Computed values

When orthorhombic PtSi (Pnma) (+2% biaxial strain in the (001) plane) is calculated with PBE, the a-axis length is 5.770 Å, the unit-cell parameter b is 3.708 Å, the unit cell dimension c is 5.872 Å, the ρ is 11.80 g/cm^3, the nearest-neighbor distance averaged over all atoms is 2.441 Å and the shortest Si–neighbor distance in the first coordination shell is 2.441 Å. When PtSi (Pnma) is measured, a = 5.595, b = 3.603, c = 5.932 Å (diffraction, on the paper's own axes). When unstrained PtSi (MnP type, Pnma) is measured, the density is 12.4 g/cm³.

When Cs2FCl (R-3m) is calculated with PBE, the me* is 0.42 mₑ.

We ran r2SCAN on B6La (Pm-3m) (at 2 GPa) and found that its DOS within ~0.2 eV of EF is 0.122 states/eV per atom.

We ran SevenNet-l3i5 (machine-learned potential) on Au3Ag5 (Pm) (-1% uniaxial strain along [100]) and found that its volume per atom is 18.1 Å³ per atom.

When NbBSn2 (R3m) is calculated with PET-OMat-S (machine-learned potential) (remark: without LO-TO splitting), the highest-frequency Γ mode without LO–TO splitting is 436 cm-1.

When rutile (O2Ti) (-2.4% uniaxial strain along [001]) is calculated with PBE, the mean transverse strain ε_trans is 0.819 %.

We ran r2SCAN+rVV10 on Co2Ni2PdPt (P3m1) (-1.6% uniaxial strain along [0001]) and found that its magnetic moment is 0.99 μ_B/atom.

We ran PET-OMat-S (machine-learned potential) on Na2NbO6Ta (P4/mmm) (-4.5% uniaxial strain along [100]) and found that its strain-induced change in total energy is 37.38 meV atom⁻¹ and its uniaxial stress (tension positive) is -22.31 GPa.